First-principles data

Experimentally, HfSe2 (P-3m1) has a band gap of 1.31 eV (20 K, transmittance and thermoreflectance). According to GW (G0W0 from PBE), CdI2-type hafnium diselenide has a computed band gap of 1.26 eV.
At the DFT-PBE level, cubic SnAg2Pd (Fm-3m) shows a density of states within about 0.2 eV of the Fermi level of 0.360 states/eV per atom, a mean Fermi velocity of 8.966 10⁵ m/s, a Drude plasma energy (mean over directions) of 6.683 eV and a resistivity times mean free path, ρλ (mean over directions) of 10.62 10⁻¹⁶ Ω m².
When Ta (Im-3m) is measured, the volume is 18.06 Å³/atom (diffraction). According to DFT-PBE, alpha-tantalum has a volume of 18.3 Å³/atom.
According to DFT-PBE, NaLaTi2O6 (Fm-3m) has a formation energy of -3.02 eV/atom.
According to PBE+U, tetragonal Fe2ScBaO5 (P4/nmm) has a volume of 12.9 Å³/atom.
At the DFT (LDA) level, trigonal WTaSSe3 (P3m1) (biaxially strained by +2.25% in the (0001) plane) shows a density of states within about 0.2 eV of the Fermi level of 0.444 states/eV per atom.
According to PBE+rVV10L, orthorhombic Al6Ru3Ti (Amm2) (biaxially strained by +2% in the (010) plane) has a density of states within about 0.2 eV of the Fermi level of 0.436 states/eV per atom.
According to WC, AlSbNP (P3m1) (remark: doubtful: it includes the strain energy of another functional's geometry) has a formation energy of -0.22 eV/atom.